We ran DFT (LDA) on a (10-10)-oriented CdS surface (space group P63/mmc) (d_slab = 9.9 Å) and found that its CBM depth below vacuum is 5.24 eV. In the lab, CdS (P63mc) shows an electron affinity of 4.8 eV (single crystal, photoemission). When a (100)-oriented rutile-type CrO2 surface (d_slab = 6.6 Å) is calculated with DFT-PBEsol, the surface energy is 1.17 J m-2. When a (11-20)-oriented HfZrSe4 surface (space group R-3m) (d_slab = 7.4 Å) is calculated with DFT-PBEsol, the surface energy is 0.45 J m-2. We ran DFT-PBE on a (110)-oriented SnGe surface (space group F-43m) (H-terminated 4.3 Å slab) and found that its IP is 4.95 eV. We ran DFT-PBE on a neutral Cl vacancy (VCl) (site 1 of 2) in CsRbNi2Cl6 (space group P-6m2) (30-atom host supercell, chemical potentials taken from the elemental phases) and found that its defect formation enthalpy ΔHf is 1.83 eV. When a neutral S-on-Ge antisite in SnGeS3Se (space group C2/m) (24-atom cell, from the pure elements) is calculated with DFT (LDA), the defect formation enthalpy ΔHf is 1.40 eV. When GaAl2PAs2 (space group P3m1) is calculated with HSE06+D3(BJ), the computed largest energy gap near the Fermi level is 2.002 eV and the computed occupied-unoccupied gap is 2.002 eV. When a 2D slab of GeTiO3 (space group R-3) (N = 2 layers) is calculated with DFT-HSE06, the computed lowest direct bandgap is 2.743 eV.